We ran DFT (LDA) on NbWCN [Pmm2, orthorhombic] (biaxially strained by -4.5% in the (010) plane, cell otherwise fixed) and found that its calculated bandgap is 0.00 eV.
We ran DFT-PBE on a two-dimensional (2D) nanosheet of SnS₂ (constrained to the WS₂ lattice) and found that its calculated bandgap is 0.00 eV.
When Ba₃ZrTi₂O₉ [Pmm2, orthorhombic] (at a pressure of 16 GPa) is calculated with DFT-r2SCAN, the calculated bandgap is 2.53 eV.
When BaMoO2S [P4/mmm] is calculated with DFT-PBEsol, the calculated bandgap is 0.00 eV.
When GaN [P6₃/mmc, hexagonal] (at a pressure of 1.5 GPa) is calculated with GW (G0W0@PBE), the calculated bandgap is 2.03 eV. As measured, GaN (2H, P63mc) at ambient pressure has a band gap of 3.39 eV (300 K).
When GaAl3N4 [P-43m] is calculated with PBEsol+D3, the calculated bandgap is 3.31 eV. In the lab, Al0.75Ga0.25N (alloy, wurtzite, P63mc) shows a band gap of 5.25 eV (film, 300 K, deep-UV photoluminescence).
When ordered Si₀.₅Ge₀.₅ [Cm, monoclinic] (-1.5% [100] uniaxial strain) is calculated with GFN1-xTB (tight binding), the calculated bandgap is 0.20 eV. Experiment gives Si0.5Ge0.5 (alloy, amorphous) an optical gap of 1.43 eV (film, hydrogenated a-Si,Ge:H, about 50 at.% Ge, magnetron sputtered, Tauc plot).
When Sn₂GeSi₃N₈ [Pm, monoclinic] (-1.2% [001] uniaxial strain) is calculated with HSE06@PBE, the calculated bandgap is 3.15 eV.
We ran HSE06@PBE on In₃Al₃P₄As₂ [Cm, monoclinic] and found that its calculated bandgap is 1.88 eV.
We ran HSE06@PBE on ordered Hf₀.₅Zr₀.₅O₂ [Pc, monoclinic] (biaxially strained by -1% in the (001) plane) and found that its calculated bandgap is 6.00 eV.
When Sc₂GaAlO₆ [R3, rhombohedral] is calculated with DFT-r2SCAN, the calculated bandgap is 4.93 eV.
When Sn₃GeSi₂N₈ [Pm, monoclinic] (biaxially strained by +1% in the (001) plane) is calculated with DFT-PBEsol, the calculated bandgap is 1.18 eV.
When AlVAs₂Br₂ [I4̄m2, tetragonal] (biaxially strained by +2% in the (001) plane) is calculated with DFT-PBEsol (remark: doubtful), the calculated bandgap is 0.00 eV.
We ran DFT-PBEsol on Pd₈In₃Sn [P6̄m2, hexagonal] and found that its calculated bandgap is 0.00 eV.
We ran SCAN on CoAg₃ [Pmm2, orthorhombic] and found that its calculated bandgap is 0.00 eV.
When cubic SrZrO₃ [Pm3̄m, cubic] is calculated with GW (G0W0@PBE), the calculated bandgap is 4.94 eV.
When Heusler LiPd2Ge [Fm-3m] is calculated with WC, the calculated bandgap is 0.00 eV. As measured, it has a band gap of 0 eV (a metal, no gap).
We ran MS2 on antiperovskite Sc3InC [Pm-3m] and found that its calculated bandgap is 0.00 eV.
We ran PBE0 on Al₄TeSe₂S [P3m1, trigonal] (constrained to the Ga₄TeSe₂S lattice) and found that its calculated bandgap is 2.03 eV.
We ran DFT-PBE on CaPt₂Al₉ [P6/mmm, hexagonal] (biaxially strained by +2% in the (0001) plane, cell otherwise fixed) and found that its calculated bandgap is 0.00 eV.
We ran DFT-PBEsol on SrCa₂CO [P3m1, trigonal] and found that its calculated bandgap is 0.00 eV.
We ran GW (G0W0@PBE) on Sr₂CaO₃ [P3̄m1, trigonal] (biaxially strained by +1.2% in the (0001) plane) and found that its calculated bandgap is 5.18 eV.
When TiSiO₄ [P2, monoclinic] (-3% [001] uniaxial strain) is calculated with PBEsol+U, the calculated bandgap is 4.27 eV.
When ordered Ge₀.₅Sn₀.₅O₂ [C2, monoclinic] is calculated with optB88-vdW, the calculated bandgap is 1.99 eV.